First-principles data

According to DFT-LDA, TiMoNiRu<sub>5</sub> (Pmm2) has an average DOS within approximately ±0.2 eV of the Fermi level of 0.851 states/eV per atom.
According to LDA (VWN), 2H-tantalum(IV) selenide (P6<sub>3</sub>/mmc) has an average DOS within approximately ±0.2 eV of the Fermi level of 0.838 states/eV per atom.
At the DFT (PBEsol) level, Al<sub>5</sub>PtNi<sub>2</sub> (I4/mmm) shows an average DOS within approximately ±0.2 eV of the Fermi level of 0.259 states/eV per atom.
At the HSE06 hybrid DFT level, AlGa2N2P (P3m1) shows an average DOS within approximately ±0.2 eV of the Fermi level of 0.028 states/eV per atom.
According to DFT-LDA, Nb<sub>3</sub>Co<sub>2</sub>Cu (P4/mmm) has an average DOS within approximately ±0.2 eV of the Fermi level of 0.984 states/eV per atom.
At the TM level, CaAg<sub>2</sub>Ge<sub>2</sub> (I4/mmm) (+3% isotropic strain within the (001) plane) (remark: doubtful: the cell isn't fully relaxed) shows an average DOS within approximately ±0.2 eV of the Fermi level of 0.300 states/eV per atom, an energy difference ΔE with respect to the unstrained lattice of 11.35 meV per atom and an average in-plane normal stress (+ tensile, − compressive) of 2.650 GPa.
At the DFT (PBEsol) level, Pt<sub>3</sub>Mn<sub>4</sub> (R3) (remark: not the ground state) shows an average DOS within approximately ±0.2 eV of the Fermi level of 1.047 states/eV per atom, a spin polarisation near the Fermi level of 30.67 %, a polycrystalline shear modulus in the Voigt-Reuss-Hill approximation of 62.49 GPa, a modulus of elasticity (Hill average) of 164.5 GPa, an elastic tensor component C<sub>11</sub> of 267.6 GPa and an elastic tensor component C<sub>12</sub> of 114.3 GPa.
At the r2SCAN meta-GGA level, NbWCoCu (Pmm2) shows an average DOS within approximately ±0.2 eV of the Fermi level of 0.673 states/eV per atom and a Fermi velocity averaged over the Fermi surface of 3.732 10⁵ m/s.
According to MS-PBEl, Nb<sub>2</sub>Ni<sub>2</sub>Zn<sub>3</sub> (C2/m) has an average DOS within approximately ±0.2 eV of the Fermi level of 0.639 states/eV per atom.
At the DFT (PBEsol) level, D019 Fe<sub>3</sub>Ga (P6<sub>3</sub>/mmc) shows an average DOS within approximately ±0.2 eV of the Fermi level of 0.759 states/eV per atom, a spin polarisation near the Fermi level of 8.75 %, a max. atomic spin moment m<sub>s</sub> of 2.145 Bohr magnetons, a magnetocrystalline anisotropy K per atom (K > 0 for an easy axis) of -0.157 meV per atom, a magnetocrystalline anisotropy energy density (positive for an easy axis) of -2.173 MJ/m³ and an orbital contribution to the magnetic moment of the most magnetic element of 0.051 Bohr magnetons. In experiments on Fe3Ga (Fm-3m), the ordered moment is 1.7 μB (for Fe).
According to r²SCAN+rVV10, Ge<sub>3</sub>S<sub>5</sub>Te (P3m1) has an average DOS within approximately ±0.2 eV of the Fermi level of 0.243 states/eV per atom.
According to r2SCAN meta-GGA, MnFe4Co2Ni (I4/mmm) has an average DOS within approximately ±0.2 eV of the Fermi level of 0.580 states/eV per atom, a spin polarisation near the Fermi level of -41.17 %, a polycrystalline shear modulus in the Voigt-Reuss-Hill approximation of 94.38 GPa, a modulus of elasticity (Hill average) of 241.2 GPa, an elastic tensor component C<sub>11</sub> of 267.9 GPa and an elastic tensor component C<sub>12</sub> of 140.2 GPa.
At the DFT (PBEsol) level, Ti<sub>3</sub>SbO<sub>2</sub> (P-3m1) (at a pressure of 9 GPa) shows an average DOS within approximately ±0.2 eV of the Fermi level of 0.787 states/eV per atom.
At the DFT-LDA level, Cd<sub>2</sub>OSe (P4/nmm) shows an average DOS within approximately ±0.2 eV of the Fermi level of 0.169 states/eV per atom.
At the WC level, cobalt distannide (I4/mcm) (+0.8% isotropic strain within the (100) plane) shows an average DOS within approximately ±0.2 eV of the Fermi level of 0.534 states/eV per atom.
At the MS-B86bl level, Hf<sub>2</sub>Se<sub>3</sub> (R-3) shows an average DOS within approximately ±0.2 eV of the Fermi level of 0.372 states/eV per atom.
At the DFT-LDA level, ZrCo<sub>2</sub>NiSi<sub>5</sub> (P3m1) shows an average DOS within approximately ±0.2 eV of the Fermi level of 0.414 states/eV per atom.
According to MVS, MgLi<sub>3</sub> (Pm-3m) (cell parameters taken from MgGa<sub>3</sub>) has an average DOS within approximately ±0.2 eV of the Fermi level of 0.394 states/eV per atom.
According to HSE06 hybrid DFT, PdAl<sub>2</sub> (Fm-3m) has an average DOS within approximately ±0.2 eV of the Fermi level of 0.328 states/eV per atom and a Fermi velocity averaged over the Fermi surface of 12.46 10⁵ m/s.
At the WC level, Be<sub>5</sub>Fe (F-43m) (+3% [001] uniaxial strain) shows an average DOS within approximately ±0.2 eV of the Fermi level of 0.542 states/eV per atom, a spin polarisation near the Fermi level of -58.75 % and a max. atomic spin moment m<sub>s</sub> of 1.347 Bohr magnetons.
According to BEEF-vdW, MgLaPd (C2/m) (at a pressure of 2 GPa) has an average DOS within approximately ±0.2 eV of the Fermi level of 0.864 states/eV per atom.
At the r²SCAN+SOC level, Pt<sub>2</sub>Ni<sub>3</sub>Pb<sub>4</sub> (P3m1) shows an average DOS within approximately ±0.2 eV of the Fermi level of 0.510 states/eV per atom.
According to DFT (PBEsol), H-phase Ti<sub>2</sub>AlC (-2% [1-100] uniaxial strain) has an average DOS within approximately ±0.2 eV of the Fermi level of 0.347 states/eV per atom, an energy difference ΔE with respect to the unstrained lattice of 5.344 meV per atom and an axial stress under uniaxial loading (tensile positive) of -6.198 GPa.
According to DFT-LDA, Ag<sub>5</sub>Cu<sub>3</sub> (I4mm) (-2% [100] uniaxial strain) has an average DOS within approximately ±0.2 eV of the Fermi level of 0.253 states/eV per atom.
According to DFT-LDA, Heusler TiPd<sub>2</sub>Al has an average DOS within approximately ±0.2 eV of the Fermi level of 0.853 states/eV per atom and a Fermi velocity averaged over the Fermi surface of 3.006 10⁵ m/s.
At the WC level, Ni<sub>7</sub>Mg (Fm-3m) (+1% isotropic strain within the (001) plane) shows an average DOS within approximately ±0.2 eV of the Fermi level of 1.243 states/eV per atom, a spin polarisation near the Fermi level of -65.44 % and a max. atomic spin moment m<sub>s</sub> of 0.516 Bohr magnetons.
According to rev-vdW-DF2, TaPt<sub>2</sub>S<sub>2</sub>Se<sub>4</sub> (P3m1) (+1% [11-20] uniaxial strain) has an average DOS within approximately ±0.2 eV of the Fermi level of 0.293 states/eV per atom, an energy difference ΔE with respect to the unstrained lattice of 0.734 meV per atom and an axial stress under uniaxial loading (tensile positive) of 1.093 GPa.
At the HSE06 hybrid DFT level, B2 IrAl (Pm-3m) (+3% uniaxial strain along [110], other dimensions held) (remark: doubtful) shows an average DOS within approximately ±0.2 eV of the Fermi level of 0.172 states/eV per atom and a Fermi velocity averaged over the Fermi surface of 6.219 10⁵ m/s.
According to SG4, AlGa<sub>3</sub>Te<sub>6</sub> (R-3) has an average DOS within approximately ±0.2 eV of the Fermi level of 0.400 states/eV per atom.
At the MN15-L level, Zr<sub>3</sub>Au<sub>5</sub> (P4/mmm) shows an average DOS within approximately ±0.2 eV of the Fermi level of 0.732 states/eV per atom.
At the AM05 level, La<sub>5</sub>SeP<sub>4</sub> (R-3m) shows an average DOS within approximately ±0.2 eV of the Fermi level of 0.255 states/eV per atom.
At the HSE06 hybrid DFT level, La<sub>4</sub>GeAsTe<sub>2</sub> (P2/m) (ε<sub>biax</sub> = +1% in the (010) plane, all other strains zero) shows an average DOS within approximately ±0.2 eV of the Fermi level of 0.290 states/eV per atom, an energy difference ΔE with respect to the unstrained lattice of 2.856 meV per atom and an average in-plane normal stress (+ tensile, − compressive) of 1.369 GPa.